Crystal & Symmetry & System & experimental value & Functional & Remark & Result \\
\hline
tetragonal Mn$_{3}$Co$_{4}$Pt intermetallic & P$\bar{4}$m2, no. 115 & substitutional Pd impurity at the Co site (site 3 of 3), substitution level 1/16 & - & DFT-r2SCAN & doubtful: two programs disagree under PBEsol & near-Fermi-level density of states (DOS, window half-width ≈ 0.4 eV) 0.595 states/eV per atom; spin polarization near E$_{F}$ -66.42 %; total magnetic moment per cell 40.06 μ_B \\
orthorhombic strontium copper oxide (SrCuO$_{2}$) & Cmcm, no. 63 & substitutional La impurity at the Sr site, substitution level 1/8 & - & r2SCAN+SOC & - & near-Fermi-level density of states (DOS, window half-width ≈ 0.4 eV) 0.220 states/eV per atom \\
monoclinic hafnium iron antimonide (Hf$_{5}$FeSb$_{2}$) & C2/c, no. 15 & substitutional Mo impurity at the Fe site, substitution level 1/4 & - & DFT-HSE06 & - & near-Fermi-level density of states (DOS, window half-width ≈ 0.4 eV) 0.599 states/eV per atom \\
tetragonal strontium titanium palladium arsenide (Sr$_{2}$TiPd$_{3}$As$_{4}$) & P$\bar{4}$m2, no. 115 & neutral Sr on the Ti site, supercell of 40 atoms & - & r2SCAN+rVV10 & - & near-Fermi-level density of states (DOS, window half-width ≈ 0.4 eV) 0.317 states/eV per atom \\
monoclinic CoCuAl intermetallic & P2$_{1}$/m, no. 11 & - & - & DFT-HSE06 & - & near-Fermi-level density of states (DOS, window half-width ≈ 0.4 eV) 0.247 states/eV per atom; spin polarization near E$_{F}$ -18.87 %; maximum spin magnetic moment on a single atom 1.905 μ_B \\
trigonal HfZrCTe & P$\bar{3}$m1, no. 164 & substitutional Ta impurity at the Hf site, substitution level 1/8 & - & DFT-r2SCAN & - & near-Fermi-level density of states (DOS, window half-width ≈ 0.4 eV) 0.273 states/eV per atom \\
orthorhombic zinc tantalum fluoride (ZnTaF$_{6}$) & Immm, no. 71 & - & - & BEEF-vdW & doubtful: the average over energy may be far from the value at the Fermi level itself, and can even change the other way & near-Fermi-level density of states (DOS, window half-width ≈ 0.4 eV) 1.035 states/eV per atom \\
trigonal hafnium zirconium carbide (HfZrC$_{2}$) & P3m1, no. 156 & - & - & DFT-PBEsol & - & near-Fermi-level density of states (DOS, window half-width ≈ 0.4 eV) 0.153 states/eV per atom \\
trigonal CoAu$_{2}$AgIn intermetallic & P3m1, no. 156 & substitutional Ru impurity at the Co site, substitution level 1/6 & - & DFT-r2SCAN & - & near-Fermi-level density of states (DOS, window half-width ≈ 0.4 eV) 0.435 states/eV per atom; spin polarization near E$_{F}$ -20.84 %; maximum spin magnetic moment on a single atom 1.995 μ_B \\
A15 Nb$_{3}$In & - & - & - & MS1 & - & near-Fermi-level density of states (DOS, window half-width ≈ 0.4 eV) 1.261 states/eV per atom \\
famatinite-type Cu$_{3}$AsSe$_{4}$ & - & substitutional Sb impurity at the Se site, substitution level 1/16 & - & optB88-vdW & - & near-Fermi-level density of states (DOS, window half-width ≈ 0.4 eV) 0.403 states/eV per atom \\
L12 VPd$_{3}$ & - & - & VPd3 (I4/mmm): shear modulus = 75.5 GPa (ultrasonic sound velocities at 10 MHz) & DFT-r2SCAN & not the ground state & near-Fermi-level density of states (DOS, window half-width ≈ 0.4 eV) 0.929 states/eV per atom; spin polarization near E$_{F}$ 54.15 %; Hill shear modulus 62.87 GPa; modulus of elasticity (Hill average) 167.4 GPa; elastic modulus C$_{11}$ 197.7 GPa; elastic modulus C$_{12}$ 149.5 GPa \\
tetragonal Cs$_{4}$O$_{5}$At & I4, no. 79 & substitutional N impurity at the O site (site 2 of 2), substitution level 1/15 & - & MS-PBEl & - & near-Fermi-level density of states (DOS, window half-width ≈ 0.4 eV) 0.217 states/eV per atom \\
GdAg2 & I4/mmm & Zr substituting for Gd, 1 in 9 & - & DFT-PBEsol & - & near-Fermi-level density of states (DOS, window half-width ≈ 0.4 eV) 1.019 states/eV per atom; spin polarization near E$_{F}$ -54.18 %; total magnetic moment per cell 57 μ_B; maximum spin magnetic moment on a single atom 7.023 μ_B \\
rhombohedral lithium iridium silver oxide (LiIr$_{2}$AgO$_{6}$) & R3, no. 146 & neutral Ag on the Li site, supercell of 40 atoms & - & r2SCAN-L & - & near-Fermi-level density of states (DOS, window half-width ≈ 0.4 eV) 0.699 states/eV per atom \\
tetragonal MgTiPd intermetallic & P4/nmm, no. 129 & - & - & DFT-r2SCAN & - & near-Fermi-level density of states (DOS, window half-width ≈ 0.4 eV) 0.573 states/eV per atom \\
tetragonal ZrIr$_{2}$Pt intermetallic & P4/mmm, no. 123 & neutral vacant Ir site, supercell of 32 atoms & - & DFT-HSE06 & - & near-Fermi-level density of states (DOS, window half-width ≈ 0.4 eV) 0.402 states/eV per atom \\
Ta2Nb3 & Fmmm & - & - & DFT-PBEsol & - & near-Fermi-level density of states (DOS, window half-width ≈ 0.4 eV) 1.371 states/eV per atom \\
tetragonal hafnium ruthenium germanide (Hf$_{2}$RuGe$_{2}$) & P4/mbm, no. 127 & neutral vacant Ru site, supercell of 30 atoms & - & DFT-PBEsol & - & near-Fermi-level density of states (DOS, window half-width ≈ 0.4 eV) 0.386 states/eV per atom \\
CsCl-type ruthenium monoaluminide & - & substitutional Zr impurity at the Al site, substitution level 1/16 & - & DFT-HSE06 & - & near-Fermi-level density of states (DOS, window half-width ≈ 0.4 eV) 0.603 states/eV per atom \\
corundum-type divanadium trioxide & - & substitutional Ag impurity at the vanadium site, substitution level 1/16 & - & DFT-PBEsol & - & near-Fermi-level density of states (DOS, window half-width ≈ 0.4 eV) 0.582 states/eV per atom; spin polarization near E$_{F}$ 32.62 %; total magnetic moment per cell 15.73 μ_B; maximum spin magnetic moment on a single atom 1.141 μ_B \\
tetragonal hafnium telluride (Hf$_{5}$Te$_{4}$) & I4/m, no. 87 & substitutional Sr impurity at the Hf site (13-fold site), substitution level 1/15 & - & N12 & - & near-Fermi-level density of states (DOS, window half-width ≈ 0.4 eV) 0.653 states/eV per atom \\
Y2BiO2 & I4/mmm & Se substituting for O, 1 in 10 & - & DFT-HSE06 & - & near-Fermi-level density of states (DOS, window half-width ≈ 0.4 eV) 0.088 states/eV per atom \\
Sn3Ge9Si2 & P1 & neutral Si-on-Sn antisite (site 1 of 3), 28-atom cell & - & DFT-PBEsol & - & near-Fermi-level density of states (DOS, window half-width ≈ 0.4 eV) 0.063 states/eV per atom \\
trigonal copper germanium selenide & P31m, no. 157 & - & - & DFT-HSE06 & - & near-Fermi-level density of states (DOS, window half-width ≈ 0.4 eV) 0.277 states/eV per atom \\
orthorhombic strontium magnesium gold germanide (Sr$_{2}$MgAu$_{4}$Ge$_{3}$) & C222, no. 21 & - & - & HSE12s & - & near-Fermi-level density of states (DOS, window half-width ≈ 0.4 eV) 0.349 states/eV per atom \\
monoclinic lanthanum yttrium antimonide (La$_{5}$YSb$_{6}$) & C2/m, no. 12 & neutral Sb interstitial, supercell of 36 atoms & - & DFT-PBEsol & - & near-Fermi-level density of states (DOS, window half-width ≈ 0.4 eV) 0.263 states/eV per atom \\
L12 NbRu$_{3}$ & - & - & - & DFT-r2SCAN & - & near-Fermi-level density of states (DOS, window half-width ≈ 0.4 eV) 1.059 states/eV per atom \\
Y6Te3Se2 & C2/m & - & - & v2-sregTM & - & near-Fermi-level density of states (DOS, window half-width ≈ 0.4 eV) 0.611 states/eV per atom \\
triclinic zirconium titanium vanadium nitride (ZrTi$_{4}$VN$_{6}$) & P1, no. 1 & neutral vanadium on the Ti site (site 4 of 4), supercell of 36 atoms & - & r2SCAN+D3(BJ)-ATM & - & near-Fermi-level density of states (DOS, window half-width ≈ 0.4 eV) 0.402 states/eV per atom \\
orthorhombic nickel silicide (Ni$_{5}$Si$_{2}$) & Cccm, no. 66 & neutral vacant Si site, supercell of 28 atoms & - & SCAN+rVV10 & - & near-Fermi-level density of states (DOS, window half-width ≈ 0.4 eV) 0.714 states/eV per atom \\
orthorhombic NbWRh$_{2}$Ni$_{4}$ intermetallic & Cmmm, no. 65 & - & - & WC & - & near-Fermi-level density of states (DOS, window half-width ≈ 0.4 eV) 0.937 states/eV per atom \\